DFT results

1. CoNiAl₂ in P4/mmm: DFT (PBE) lattice constant a 2.894 Å, lattice constant c 5.688 Å, density 5.983 g/cm³, mean distance to the nearest neighbour 2.485 Å, shortest distance between two atoms 2.477 Å
2. BaSrO₂ in P4/mmm, (110)-oriented surface, 13.6 Å thick film: HSE06@PBE computed smallest direct gap 3.269 eV
3. SiGe in P2₁, neutral Ge-site vacancy (site 1 of 8), 32-atom host supercell, Ge-rich regime: DFT (r2SCAN) (remark: doubtful) defect formation energy 3.15 eV
4. HfZr₂TiN₂ in Amm2, N-site B (next to 2 Hf, 2 Ti and 2 Zr), 1 out of 8: DFT (PBEsol) density of states within about 0.4 eV of the Fermi level 0.531 states/eV per atom
5. InAs in Pa3̄: hybrid DFT (HSE06) computed band gap 0.00 eV; vs lab value: InAs (F-43m): band gap 0.36 eV
6. LiInS₂ in R3m: HSE06@PBE computed smallest direct gap 2.906 eV; vs lab value: LiInS2 (orthorhombic, Pna21): band gap 3.57 eV (direct)
7. Ba₂LaNbO₆ in C2/m, (010)-oriented surface, 12.3 Å thick film: DFT (PBEsol) (remark: doubtful: it includes the strain energy of another functional's geometry) surface energy 1.09 J/m2
8. In₃Ga₂P₃As₂ in Cm: DFT (PBE) computed gap between filled and empty levels 0.167 eV